DFT results

Ca2CrF8 (P-1) by r2SCAN+U → G 27.6 GPa, Young modulus 73.7 GPa, Poisson's ratio 0.33, D_calc 3.31 g/cm3, inverse volume compressibility 73.1 GPa, universal anisotropic index 7.1
12R-PbI2 (R-3m) by r2SCAN+rVV10 → G 6.8 GPa, Young modulus 17.6 GPa, Poisson's ratio 0.29, D_calc 6.01 g/cm3, inverse volume compressibility 14.1 GPa, universal anisotropic index 0.40 [observed: PbI2 (CdI2 type, P-3m1): shear modulus 6.59 GPa (298 K, Hill average from single-crystal constants, Brillouin scattering), Poisson's ratio 0.313 (298 K, Hill average from single-crystal constants, Brillouin scattering), bulk modulus 15.44 GPa (298 K, adiabatic, Hill average from single-crystal constants, Brillouin scattering); PbI2 (hexagonal, P-3m1): density 6160 kg/m³ (298 K)]
wurtzite-stannite Cu2MnGeSe4 by r2SCAN meta-GGA → G 24.2 GPa, Young modulus 64.4 GPa, Poisson's ratio 0.33, D_calc 5.30 g/cm3, inverse volume compressibility 63.6 GPa, universal anisotropic index 0.24 [observed: density 5.29 g/cm³ (orthorhombic, calculated from lattice parameters)]
Rb4K2Fe2O5 (C2/m) by r2SCAN+U → G 13.7 GPa, Young modulus 36.5 GPa, Poisson's ratio 0.33, D_calc 3.65 g/cm3, inverse volume compressibility 35.7 GPa, universal anisotropic index 1.6
Nb3SiC (Cmcm) by r2SCAN meta-GGA → G 124 GPa, Young modulus 316 GPa, Poisson's ratio 0.27, D_calc 7.35 g/cm3, inverse volume compressibility 229 GPa, universal anisotropic index 0.36
ZrVAs (I4/mmm) by r2SCAN meta-GGA → G 73.5 GPa, Young modulus 189 GPa, Poisson's ratio 0.28, D_calc 7.14 g/cm3, inverse volume compressibility 145 GPa, universal anisotropic index 1.3
Zr6CoSb2 (P-62m) by r2SCAN meta-GGA → G 70.6 GPa, Young modulus 178 GPa, Poisson's ratio 0.26, D_calc 7.38 g/cm3, inverse volume compressibility 122 GPa, universal anisotropic index 0.08
ZnNi2WO6 (R3) by r2SCAN+U → G 52.6 GPa, Young modulus 138 GPa, Poisson's ratio 0.31, D_calc 7.27 g/cm3, inverse volume compressibility 122 GPa, universal anisotropic index 1.5
Ti2NbB6 (P6/mmm) by r2SCAN meta-GGA → G 254 GPa, Young modulus 581 GPa, Poisson's ratio 0.15, D_calc 5.34 g/cm3, inverse volume compressibility 272 GPa, universal anisotropic index 0.14
TaO2F (Imma) by r2SCAN meta-GGA → G 88.3 GPa, Young modulus 229 GPa, Poisson's ratio 0.30, D_calc 6.35 g/cm3, inverse volume compressibility 184 GPa, universal anisotropic index 3.2 [observed: TaO2F (Pm-3m): bulk modulus 36 GPa]
lanthanum oxycyanamide (P-3m1) by r2SCAN meta-GGA → G 19.4 GPa, Young modulus 54.8 GPa, Poisson's ratio 0.41, D_calc 4.99 g/cm3, inverse volume compressibility 105 GPa, universal anisotropic index 8.1
AgAuTe4 (P2/c) by r2SCAN+rVV10 → G 21.0 GPa, Young modulus 52.8 GPa, Poisson's ratio 0.26, D_calc 7.95 g/cm3, inverse volume compressibility 34.9 GPa, universal anisotropic index 1.2 [observed: density 8 g/cm³ (sylvanite), bulk modulus 41.1 GPa (low-pressure monoclinic P2/c, single crystal, 300 K, high-pressure XRD)]
Ni6GaAl (P4/mmm) by r2SCAN meta-GGA → G 96.3 GPa, Young modulus 250 GPa, Poisson's ratio 0.30, D_calc 8.45 g/cm3, inverse volume compressibility 203 GPa, universal anisotropic index 1.3
Ca2Zn5In (Cmcm) by r2SCAN meta-GGA → G 26.6 GPa, Young modulus 68.8 GPa, Poisson's ratio 0.29, D_calc 5.28 g/cm3, inverse volume compressibility 55.5 GPa, universal anisotropic index 0.62
Sc2NiAl8 (P4/mmm) by r2SCAN meta-GGA → G 78.0 GPa, Young modulus 186 GPa, Poisson's ratio 0.19, D_calc 3.35 g/cm3, inverse volume compressibility 101 GPa, universal anisotropic index 0.04
C10H12N4O (P2/c) by r2SCAN+rVV10 → G 6.7 GPa, Young modulus 17.1 GPa, Poisson's ratio 0.28, D_calc 1.40 g/cm3, inverse volume compressibility 12.6 GPa, universal anisotropic index 2.6